First-principles data

At the GFN1-xTB (tight binding) level, W₃MoS₄Se₄ in P3m1, #156 ([1-100] axis strained uniaxially by -1.2%) (remark: doubtful) shows an electron effective mass m* of 0.95 m0.

According to PET-OMAD-S (machine-learned potential), InGaAl₂N₄ in I-4, #82 (at a pressure of 2.5 GPa) has an atomic volume of 12 Å3/atom.

At the r²SCAN level, BaY2FeO5 in P4/mbm shows a magnetization M of 0.4 Bohr magnetons per atom.

According to vdW-DF-cx, MoRu in Pm-3m (remark: doubtful) has an enthalpy of formation of 0.4 eV per atom.

According to r²SCAN, W₃TaSi₈ in P2/m, #10 has an atomic volume of 14 Å3/atom.

At the PBEsol level, VNbO₄ in Cmmm, #65 ([010] axis strained uniaxially by +3%) shows a magnetization M of 0.3 Bohr magnetons per atom.

According to MACE-MPA-0 (machine-learned potential), HfSn₂PtSe₈ in C2/m, #12 has a G_VRH of 13.45 GPa, a Young's modulus E in the Hill approximation of 34.48 GPa, a Poisson's ratio (Voigt–Reuss–Hill average) of 0.282, a v_L (polycrystal) of 2.632 km/s, a S-wave velocity of the polycrystalline material of 1.450 km/s and a Debye temperature from elastic constants of 160.6 K.

According to HSEsol, ordered Sc₀.₆₂₅Al₀.₃₇₅N in C2/m, #12 has a calculated direct gap E_g,dir of 1.548 eV.

According to PBE+D3(BJ), PbSiSb2 in R3m has a unit-cell parameter a of 4.126 Å, a cell parameter along the c axis of 28.03 Å, a crystal density of 5.771 g cm⁻³ and an average nearest-neighbor distance of 2.688 Å.

At the SevenNet-0 (machine-learned potential) level, LiHf5 in P-62m shows an incompressibility of 93 GPa.

According to PW91, CoZnO₂ in P3m1, #156 (under biaxial strain of -3% in the (0001) plane) (remark: not the ground state) has a calculated electronic band gap of 0.0 eV.

According to WC, rock-salt SrTe (+3% (001) biaxial strain, out-of-plane dimension fixed) has a directionally averaged hole effective mass (harmonic mean) of 0.344 m0.

According to PBE+D3(BJ), TiMoS₄ in P-6m2, #187 ([1-100] axis strained uniaxially by +1.5%) has an average strain perpendicular to the loading direction of -0.323 %.

According to r²SCAN, YTaO₄ in P-4m2, #115 (remark: doubtful: it includes the strain energy of another functional's geometry) has an enthalpy of formation of -3.4 eV per atom. Measurements on YTaO4 (M' monoclinic, P2/c) find a formation enthalpy of -2067 kJ/mol, or -3.571 eV/atom (powder, 298 K, oxide melt solution calorimetry with literature oxide enthalpies).

At the EAM (force field) level, CoAgCu in P3m1, #156 shows an incompressibility of 134 GPa.

According to PET-OMat-S+D3(BJ) (machine-learned potential), ZrGeSi₄N₈ in Pm, #6 has an atomic volume of 12 Å3/atom.

According to LDA, Ru₂PtNi in P-6m2, #187 has a near-Fermi-level density of states (DOS, window half-width ≈ 0.2 eV) of 1.203 states/eV per atom.

According to PET-MAD-S 1.6 (machine-learned potential), K₆HgTe₄ in P6₃mc, #186 has an enthalpy of formation of -1.1 eV per atom.

According to PBEsol, La₂TiFeO₆ in R-3, #148 (under biaxial strain of -1% in the (0001) plane) has a unit-cell parameter a of 5.543 Å, a cell parameter along the c axis of 13.39 Å, a crystal density of 6.675 g cm⁻³, an average nearest-neighbor distance of 2.044 Å, a shortest Ti–neighbor distance in the first coordination shell of 1.951 Å and a longest Ti–neighbour distance in the first coordination sphere of 1.951 Å.

According to r²SCAN, ZrTiO4 in I-4m2 (+2% biaxial strain in the (001) plane) has an electron effective mass m* of 0.80 m0.

According to PBE, YScAlN3 in P21 has an atomic volume of 14 Å3/atom.

At the vdW-DF2 level, ordered SnS₀.₂₅Se₀.₇₅ in Pm, #6 (remark: doubtful) shows an electron effective mass m* of 0.34 m0.

At the LDA level, L12 Ni₃Ge (constrained to the Ni₃Mn lattice) (remark: doubtful) shows a near-Fermi-level density of states (DOS, window half-width ≈ 0.2 eV) of 0.450 states/eV per atom.

At the SevenNet-l3i5 (machine-learned potential) level, MnFePt₆ in P4/mmm, #123 shows a C44 of 104.7 GPa, a Poisson's ratio (Voigt–Reuss–Hill average) of 0.327, a v_L (polycrystal) of 4.304 km/s, a S-wave velocity of the polycrystalline material of 2.181 km/s and a Debye temperature from elastic constants of 296.3 K.